| Compound | Space group | Case | Theory | Remark | Result | observed |
|---|---|---|---|---|---|---|
| SnCl3Br | Pmn21 | at 4.5 GPa | revM11 | - | computed minimum direct band gap 9.193 eV | - |
| rhombohedral CsLaIn₂I₆ | R3 | biaxial ε_∥ = +0.8%, (0001) plane | r²SCAN | - | computed minimum direct band gap 2.436 eV | - |
| monoclinic K₂CdBr₂Cl₂ | C2/m | biaxial ε_∥ = -2.25%, (001) plane | r²SCAN | - | computed minimum direct band gap 4.180 eV | - |
| trigonal KLaPbF₆ | P3 | - | HSE06 | - | computed minimum direct band gap 6.533 eV | - |
| monoclinic ordered Sr₂Zn₀.₅Cd₀.₅As₂ | Cm | same cell size and shape as Ca₄ZnCdAs₄ | GGA-PBEsol | - | computed minimum direct band gap 0.738 eV | - |
| monoclinic ordered In₀.₇₅Al₀.₂₅Sb₀.₇₅As₀.₂₅ | Cm | under uniaxial strain of -1.5% in the [100] direction, other dimensions fixed | mBJ | - | computed minimum direct band gap 0.700 eV | - |
| rhombohedral ordered Ga₀.₆₂₅Al₀.₃₇₅P | R3m | - | HSE06 | - | computed minimum direct band gap 2.627 eV; orientationally averaged effective hole mass (harmonic average) 0.317 m₀ | - |
| trigonal CsRb₂I₃ | P-3m1 | - | DD-r2SCANH | - | computed minimum direct band gap 6.379 eV | - |
| tetragonal CaAl₂Se₄ | I422 | - | HSE06 | - | computed minimum direct band gap 3.838 eV | - |
| trigonal Al₆P₃AsSb₂ | P3m1 | under uniaxial strain of +1% in the [0001] direction, other dimensions fixed | GGA-PBEsol | doubtful: the gap is so narrow that the bands may be crossed or inverted | computed minimum direct band gap 0.090 eV | - |
| tetragonal Sr₃Lu₂Ag₂O₅Se₂ | I4/mmm | same cell size and shape as Sr₃Sc₂Ag₂O₅Se₂ | LDA | - | computed minimum direct band gap 1.096 eV | - |
| trigonal BaMgAu₂V₂O₈ | P-3 | - | HSE06 | - | computed minimum direct band gap 3.705 eV | - |
| monoclinic ordered Sc₂S₂Te₀.₅Se₀.₅ | C2/m | - | MGGAC | - | computed minimum direct band gap 2.000 eV | - |
| cubic LuSc₃N₄ | P-43m | - | HSE06 | - | computed minimum direct band gap 3.499 eV | - |
| trigonal ordered Mg₀.₅Zn₀.₅O | P3m1 | biaxial ε_∥ = -1%, (0001) plane | r²SCAN | - | computed minimum direct band gap 2.107 eV | Mg0.5Zn0.5O (alloy, P63mc): band gap 4.5 eV (film) |
| tetragonal indium monoxide (InO) | I4/mmm | biaxial ε_∥ = +2%, (001) plane | MS2 | - | computed minimum direct band gap 0.454 eV | - |
| tetragonal potassium hexabromotellurate (K₂TeBr₆) | I4/m | - | GW (G0W0@r2SCAN) | - | computed minimum direct band gap 4.036 eV | - |
| monoclinic MgY₂F₈ | C2/m | uniaxial strain ε = -1.5% along [010] | revPBE0 | - | computed minimum direct band gap 10.55 eV | - |
| orthorhombic B₄PAsSb₂ | Amm2 | - | TASK | - | computed minimum direct band gap 0.913 eV | - |
| rhombohedral ordered MgS₀.₂Se₀.₂Te₀.₆ | R3m | uniaxial strain ε = -0.8% along [0001] | RS-DDH+SOC | - | computed minimum direct band gap 2.744 eV | - |
| HgZnCdSe3 | Cc | - | WC | doubtful: the gap is so narrow that the bands may be crossed or inverted | computed minimum direct band gap 0.059 eV | - |
| tetragonal barium tungstate | - | at 4.5 GPa | GGA-PBEsol | - | computed minimum direct band gap 4.753 eV | - |
| orthorhombic SrMg₂O₃ | Immm | same cell size and shape as BaMg₂O₃ | DD-r2SCANH | - | computed minimum direct band gap 5.894 eV | - |
| cubic MgS₂ | Pa-3 | - | HSE06 | - | computed minimum direct band gap 3.785 eV | - |